DFT results

Calculations on cubic TcReO$_{6}$ (No. 225) with DFT (r2SCAN) yield a net moment of 0.0 μB per atom.
With hybrid DFT (HSE06), we obtain for Sc4O5F2 (I4cm) a calculated least direct gap of 6.27 eV.
Calculations on Fe8NiPd3 (P4/mmm) with DFT (r2SCAN) yield a volume of 13 Å³ per atom.
Measurements on BN (R3m) find an optical gap of 5.95 eV (3-layer polytype, 8 K, micro-photoluminescence). Calculations on r-BN (No. 160) with hybrid DFT (HSE06) yield a calculated band gap of 5.5 eV.